DFT results

Q: What does r2SCAN+rVV10, against HSE06's band edges give for the H_i defect in I2Pb in No. 160?
A: The donor transition level below the conduction band minimum is 1.86 eV, the H_i acceptor level above the VBM is 1.04 eV and the deepest defect level measured from the nearest band edge is 1.04 eV.

Q: What does r2SCAN+D4 give for the (10-1) surface plane of Cl5GeY in No. 12?
A: The specific surface energy is 0.14 J m-2.

Task: estimate the r2SCAN+rVV10 result for BaCS3 in No. 33.
Answer: D_calc 3.54 g/cm³, decomposition energy ΔE_d (compound minus competing phases) 139 meV per atom and cohesive energy per atom 4.75 eV/atom

Q: What does r2SCAN+rVV10 give for the (110) surface plane of BaGe2Ir2 in No. 14?
A: The WF is 2.84 eV.

Task: estimate the DFT-PBEsol result for RhSbZn in No. 62.
Answer: mean atomic volume 18.4 Å³/atom

Q: What does learned potential, on a structure that it relaxed and DFT didn't give for the (001) surface plane of TiZn in No. 123?
A: The Cl adsorption energy from a machine-learned potential (geometry optimized with that potential, not DFT) is -3.01 eV, the MLIP adsorption energy of OH at the MLIP-relaxed geometry, without DFT relaxation is -2.39 eV and the machine-learning force field (MLFF) ΔE_ads(Cl) − ΔE_ads(OH) after MLFF relaxation with no DFT refinement is -0.62 eV.

Q: What does r2SCAN+rVV10 give for La2InBr in R-3m?
A: The magnetic moment per atom is 0.00 μ_B/atom.

Q: What does DFT-PBE give for Ga2SrY in No. 59?
A: The D_calc is 4.75 g/cm³, the decomposition energy ΔE_d (compound minus competing phases) is 35 meV per atom, the cohesive energy per atom is 3.27 eV/atom and the DOS(E_F) is 0.70 per eV per atom.

Q: What does DFT-PBE give for the (221) surface plane of Au3Li in No. 221?
A: The specific surface energy is 0.84 J m-2.

Task: estimate the r2SCAN+rVV10 result for BiPbPt in No. 216.
Answer: enthalpy of formation -0.17 eV/atom

Task: estimate the DFT-r2SCAN result for RaCeN2 in P4/nmm.
Answer: magnetic moment per atom 0.00 μ_B/atom

Q: What does embedded-cluster CASCI(3,5) on r2SCAN orbitals give for Cs2NaAlCl6 doped with trivalent molybdenum?
A: The ²E energy above the ground state is 1.257 eV, the Stokes shift of the ⁴T_2 band is 0.530 eV and the emission energy is 1.257 eV.

Task: estimate the DFT-HSE06 result for BeBr3Cu in No. 17.
Answer: computed lowest direct bandgap 3.50 eV

Task: estimate the DFT-r2SCAN result for Li2O3Sn in No. 12.
Answer: mean atomic volume 9.9 Å³/atom

Q: What does r2SCAN+rVV10 give for TeTh in No. 225?
A: The computed band gap is 0.00 eV.

Task: estimate the DFT-r2SCAN result for the (01-12) surface plane of Mg3O6Te in No. 148.
Answer: specific surface energy 1.35 J m-2

Q: What does RPBE give for the (001) surface of LaThGeAs in P4/mmm?
A: The E_a(N2(g) dissociative adsorption, RPBE) is 1.13 eV, the adsorption energy of intact N2 (RPBE) is -0.17 eV and the RPBE dissociative adsorption energy of N2 (adjacent fragments) is -1.10 eV.

Q: What does DFT-r2SCAN give for the (112) surface of TiPdPt2 in P4/nmm?
A: The specific surface energy is 1.84 J m-2.

Task: estimate the DFT-r2SCAN result for the (001) surface of NaIr2P2 in I4/mmm.
Answer: specific surface energy 0.28 J m-2

Task: estimate the r2SCAN+rVV10 result for AgF5Zn in No. 2.
Answer: magnetic moment per atom 0.00 μ_B/atom

Q: What does our DFT code (PBEsol) give for MgO: MgO with 2 B and 1 N added, and 1 Mg and 1 O removed, in charge state +1, structure a866ce?
A: The E_rel (start = 0) is -5.09 eV.

Q: What does DFT-PBE give for L12 GeNi3 in No. 221?
A: The magnetic moment per atom is 0.00 μ_B/atom.

Q: What does r2SCAN+rVV10 give for AsCaI3Th in No. 11?
A: The magnetic moment per atom is 0.00 μ_B/atom.

Task: estimate the HSE06+D3 result for CaSc2Se4 in No. 166.
Answer: enthalpy of formation -2.02 eV/atom

Task: estimate the DFT-r2SCAN result for orthorhombic LiO5PTi.
Answer: mean atomic volume 10.7 Å³/atom
In experiments on it, the volume is 10.67 Å³/atom (diffraction).

Task: estimate the DFT-r2SCAN result for LiPt in No. 187.
Answer: D_calc 12.34 g/cm³, decomposition energy ΔE_d (compound minus competing phases) -72 meV per atom, cohesive energy per atom 4.27 eV/atom and DOS(E_F) 0.28 per eV per atom

Q: What does r2SCAN+rVV10 give for Al2CsPd4Te2 in No. 139?
A: The D_calc is 7.18 g/cm³, the decomposition energy ΔE_d (compound minus competing phases) is 23 meV per atom, the cohesive energy per atom is 4.27 eV/atom and the DOS(E_F) is 0.50 per eV per atom.

Task: estimate the VASP (PBEsol with hybrid band edges) result for GaSb, doped with 10^18.87 cm⁻³ Zn, grown at 400 °C with anion share 0.8.
Answer: log10 of the hole concentration in cm⁻³ 18.87, base-10 logarithm of the compensating charge per cubic centimeter 13.21, log10 concentration at the solubility limit (at./cm³) 20.12 and chemical potential excess over saturation -0.428 eV

Task: estimate the DFT-PBE result for the (331) surface of delta-YH2 in Fm-3m.
Answer: specific surface energy 1.03 J m-2

Q: What does DFT-r2SCAN give for the (115) surface of Zr2Ir9Pt4Al5 in P4/mmm?
A: The specific surface energy is 2.08 J m-2.

Q: What does DFT-r2SCAN give for K3TmV2O8 in P-3m1 (remark: 4f moments left out)?
A: The magnetic moment per atom is 0.00 μ_B/atom.

Q: What does r2SCAN+rVV10 give for the (0001) surface plane of AuBaBi in No. 194?
A: The WF is 1.44 eV.